crystal  space group  case  method  remark  result  experiment
molybdenum aluminum germanide MoAlGe  P3$_{2}$12  cell parameters taken from MoSiGe  MACE-MPA-0 (machine-learned potential)  without LO-TO splitting  highest Γ-point phonon frequency 345 cm-1  -
cesium lutetium indium fluoride CsLuInF$_{7}$  Amm2  -  TPSS  doubtful: it includes the strain energy of another functional's geometry  ΔE$_{f}$ -3.23 eV atom⁻¹  -
magnesium yttrium arsenide Mg$_{2}$YAs$_{2}$  P-3m1  -  PBEsol  -  bulk modulus B 69 GPa  -
Ag$_{3}$C$_{3}$N$_{3}$STe$_{2}$  Cm  -  r2SCAN  -  direction-averaged hole mass m$_{h}$ (harmonic mean) 0.527 m0; maximum phonon frequency at Γ (simulation cell) 2203 cm-1; enthalpy of mixing ΔH$_{mix}$ from the R3m end members AgCNS and AgCNTe 2.911 meV/atom  -
indium aluminum phosphide InAlP$_{2}$  P-4m2  -3% equibiaxial strain in (100)  LDA  -  computed VBM–CBM gap 0.83 eV  Al0.5In0.5P (alloy, F-43m): smallest direct gap = 2.61 eV (film, 6e+17 carriers per cm³, p-type cladding layer in laser structure, photoreflectance)
Ga2AlP2As  Imm2  -  SevenNet-0 (machine-learned potential)  -  ΔE$_{f}$ -0.47 eV atom⁻¹  -
Ta4NbV2  Cmmm  -  PET-OMAD-S (machine-learned potential)  -  cell volume per atom 16.5 Å3/atom  -
Hf-Zr-Mo-Rh compound HfZrMoRh  P4mm  -  PET-OMat-S (machine-learned potential)  -  bulk modulus B 160 GPa  -
BaZrO$_{3}$ (BZO)  P6$_{3}$/mmc  -  N12-SX  -  computed VBM–CBM gap 4.89 eV  BaZrO3 (cubic perovskite, Pm-3m): band gap = 4.74 eV (UV-visible transmittance)
Ge$_{2}$Pd$_{3}$PtSi$_{2}$  Amm2  -  TASK  -  density of states within about 0.2 eV of the Fermi energy 0.203 states/eV per atom  -
Cr-Mo-Ru compound CrMo$_{3}$Ru$_{2}$  R-3m  -  MACE-MPA-0 (machine-learned potential)  -  bulk modulus B 267 GPa  -
HgSeSnTe  P6$_{3}$mc  -  HSE06  -  computed VBM–CBM gap 0.62 eV  -
FrICl₂  #166  -  r2SCAN  -  average ε$_{∞}$ 3.246; static refractive index n(0) averaged over directions 1.802; linear birefringence (e-ray index minus o-ray index) 0.448  -
As$_{2}$Ga$_{4}$NP  Pm  -  MACE-MPA-0 (machine-learned potential)  -  ΔE$_{f}$ -0.26 eV atom⁻¹  -
cubic perovskite strontium metasilicate  -  -  PET-MAD-S 1.6 (machine-learned potential)  -  mean phonon thermal conductivity κ$_{ph}$ at a temperature of 300 K 16.88 W m-1 K-1; Tr(κ$_{L}$)/3 at 300 K with zero isotopic mass variance 17.00 W m-1 K-1  -
Cu2CdGeSe2Te2  Fmm2  -  PET-MAD-S 1.6 (machine-learned potential)  -  lowest Γ-point phonon frequency excluding acoustic modes (imaginary reported as negative) 43.67 cm-1; mean phonon thermal conductivity κ$_{ph}$ at a temperature of 300 K 3.569 W m-1 K-1; Tr(κ$_{L}$)/3 at 300 K with zero isotopic mass variance 3.623 W m-1 K-1  -
sodium yttrium bismuth selenide Na$_{2}$YBiSe$_{4}$  P2/m  -  r2SCAN  without LO-TO splitting  highest Γ-point phonon frequency 203 cm-1  -
francium lutetium silver bromide Fr$_{2}$LuAgBr$_{6}$  Fm-3m  uniaxially strained by -1.5% along [110]  r2SCAN+D3(BJ)-ATM  without LO-TO splitting  highest Γ-point phonon frequency 190 cm-1  -
CoB (cobalt monoboride)  Pnma  +1.6% equibiaxial strain in (001), other strain components zero  HSE06  without LO-TO splitting  highest Γ-point phonon frequency 686 cm-1  -
Ti-Ru-Ir-Al compound Ti$_{2}$Ru$_{4}$IrAl$_{3}$  P4mm  -  PET-OMat-S (machine-learned potential)  -  cell volume per atom 14.0 Å3/atom  -
Th3S3H3IBr2  Cm  -  r2SCAN+D3(BJ)  doubtful  CBM effective mass 1.42 m0  -
D022 Pd$_{3}$V  I4/mmm  +4.5% shear deformation between [100] and [001]  GAM  -  magnetic moment per atom 0.47 Bohr magnetons per atom  -
Pt3Mg  Pm-3m  -  HSE06  -  ΔE$_{f}$ -0.68 eV atom⁻¹  formation enthalpy = -178 kJ/mol, or -0.4612 eV/atom (powder, 298 K, solution calorimetry in tin)
NaGeH$_{3}$ (germylsodium)  R3m  -  PBEsol  -  computed VBM–CBM gap 2.22 eV  -